B1 lead(II) sulfide, +1% biaxial strain parallel to (001) by PET-OMat-S (machine-learned potential) (remark: without LO-TO splitting) -> maximum zone-center phonon frequency (no LO-TO splitting) 44 1/cm; vs experimental value: unstrained PbS (Fm-3m): highest zone-centre phonon = 65.04 cm⁻¹ (300 K, zone-centre TO phonon)
GeSi3 (P3m1, trigonal), at 0.5 gigapascals by TPSS -> electron band mass 0.28 mₑ
titania(B) (C2/m, monoclinic) by Buckingham (force field) -> average volume per atom 12 Å³/atom; vs experimental value: TiO2 (P42/mnm): volume = 10.40 Å³/atom (diffraction)
MoTe2 (molybdenum ditelluride), nanosheet by HSE -> conduction band minimum below the vacuum level 3.7 eV